Calculated properties

| formula | symmetry | experiment | functional | result |
|---|---|---|---|---|
| lutetium zirconium oxide Lu2ZrO5 | Cmcm | - | r²SCAN | mean sound velocity (Debye average) 3.13 km/s; maximum sound velocity over all directions 6.16 km/s; speed of the slowest acoustic mode in its slowest direction 1.72 km/s; polycrystalline acoustic impedance 41.3 MRayl; minimum lattice thermal conductivity at 300 K (Cahill model) 0.92 W/m-K |
| Ba2CdSe3 | Pnma | volume 30.79 Å³/atom (diffraction) | r2SCAN+rVV10 | V/N 31.0 Å3/atom |